Computed values

[MACE-MPA-0 (machine-learned potential)] WCuNi2 (I-4m2): energy of formation = 0.1 eV/atom
[PET-OMAD-S (machine-learned potential)] ordered MgS₀.₆Se₀.₄ (Cm, #8): volume = 24 Å³/atom
[r2SCAN meta-GGA] RhV₂ (Fd3̄m, #227): volume = 13 Å³/atom
[DFT (PBEsol)] magnesium sulfide (Pmmn, #59) (remark: without LO-TO splitting): top optical phonon = 419 cm-1; vs experimental value: MgS (Fm-3m): highest zone-centre phonon 240 cm⁻¹ (infrared spectroscopy)
[SG4] AlP (P42/mnm), +3% biaxial strain in the (100) plane, other dimensions held: theoretical smallest direct gap = 1.496 eV; vs experimental value: unstrained AlP (F-43m): smallest direct gap 3.62 eV
[r2SCAN meta-GGA] zinc blende mercury selenide (F4̄3m, #216), (110) plane strained biaxially by +2%, remaining dimensions unchanged: mean distance to the nearest neighbour = 2.711 Å, shortest distance from Se to its first shell of neighbours = 2.711 Å, longest distance from Se to its first shell of neighbours = 2.716 Å
[DFT (PBEsol)] BaKSb (F4̄3m, #216): mean electron mass = 0.23 m_e
[r²SCAN+SOC] SrRhGa (P4/nmm), -0.75% biaxial strain in the (001) plane: volume = 24 Å³/atom
[DFT (PBEsol)] hafnium monosulfide (P6₃/mmc, #194): theoretical band gap = 0.0 eV
[PET-OMat-S (machine-learned potential)] Ni₂Sc₂Ge (Immm, #71): energy of formation = -0.7 eV/atom
[SG4] PtBa (P6₃/mmc, #194): energy of formation = -0.7 eV/atom
[PBEsol+D3(BJ)] lithium rubidium sulfate (F4̄3m, #216): energy of formation = -2.0 eV/atom
[HSE06 hybrid DFT] rock salt calcium oxide (Fm3̄m, #225), [110], [001] shear strain component = +4.5%: theoretical band gap = 5.2 eV; vs experimental value: unstrained CaO (Fm-3m): band gap 6.9 eV (direct, optical)
[HSE06 hybrid DFT] ZnPt₄Ba (F4̄3m, #216): energy of formation = -0.5 eV/atom
[r2SCAN meta-GGA] GaNi₂Ti₃ (P4/mmm, #123) (remark: without LO-TO splitting): top optical phonon = 272 cm-1
[RS-DDH] TiSn₂S₅Se (Cm, #8): theoretical smallest direct gap = 1.201 eV
[PET-OMAD-S (machine-learned potential)] ZnHgSeTe (P3m1), -3% biaxial strain in the (001) plane: volume = 27 Å³/atom
[WC] CdCaBr₂ (R3̄m, #166) (remark: without LO-TO splitting): top optical phonon = 257 cm-1
[PET-MAD-S 1.6 (machine-learned potential)] ZnCdSSe (R3m, #160): volume = 24 Å³/atom
[HISS] AlHf₂ (Amm2, #38): density of states within about 0.4 eV of the Fermi level = 0.379 states/eV per atom
[SevenNet-0 (machine-learned potential)] Tl4H3F (I4/mmm) (remark: doubtful: it relaxed to a cell whose proportions differ from the given one's by over 8%; without LO-TO splitting): top optical phonon = 156 cm-1
[HSE06 hybrid DFT] Ga₂CdNb (P4/mmm, #123): energy of formation = -0.1 eV/atom
[HSE06 hybrid DFT] Ni₃CoSi₈ (Pm3̄m, #221): density of states within about 0.4 eV of the Fermi level = 0.106 states/eV per atom
[TPSS] Mo₂WTaAs₄ (Amm2, #38), fixed TaWMo₂P₄ cell: density of states within about 0.2 eV of the Fermi level = 0.370 states/eV per atom